MgPb2SnTe4 (space group P2/m)
functional: LDA
atomic volume: 30 A^3/atom

antiperovskite Sc3InN
functional: r²SCAN+SOC
atomic volume: 18 A^3/atom
experimental value: volume 17.60 Å³/atom (diffraction)

NbRuGe (space group P-6m2)
functional: LDA
atomic volume: 15 A^3/atom

ordered Cs0.5K0.5MgSb (space group P4mm)
functional: HSE06
atomic volume: 35 A^3/atom

ordered Mg0.5Zn0.5BeSe1.5S0.5 (space group Cm)
functional: PBEsol
atomic volume: 20 A^3/atom

Nb (space group Im-3m)
functional: GFN1-xTB (tight binding)
atomic volume: 19 A^3/atom
experimental value: volume 18.07 Å³/atom (diffraction)

Lu6WO12 (space group R-3)
functional: r²SCAN+D3(BJ)
atomic volume: 13 A^3/atom

LaYBi (space group Fmmm)
functional: PBEsol
atomic volume: 30 A^3/atom

YBi3Se4F4 (space group P3m1)
functional: r²SCAN+D3(BJ)
atomic volume: 21 A^3/atom

zinc-blende indium antimonide (space group F-43m)
functional: PBEsol
atomic volume: 35 A^3/atom
experimental value: volume 34.12 Å³/atom (diffraction)

Cu3SeS (space group R3)
functional: LDA
atomic volume: 15 A^3/atom

Ca2PdNiZn (space group Imm2)
functional: PET-OMat-S (machine-learned potential)
atomic volume: 21 A^3/atom

Mg4AuCu (space group I422)
functional: PET-MAD-S 1.6 (machine-learned potential)
atomic volume: 19 A^3/atom

LaRu2In2C (space group P4/mmm)
functional: PET-OMAD-S (machine-learned potential)
atomic volume: 18 A^3/atom

BaAl2B2O7 (space group R32)
functional: r²SCAN
atomic volume: 15 A^3/atom

BiSb3Se4Te2 (space group Pm)
functional: r²SCAN+rVV10
atomic volume: 30 A^3/atom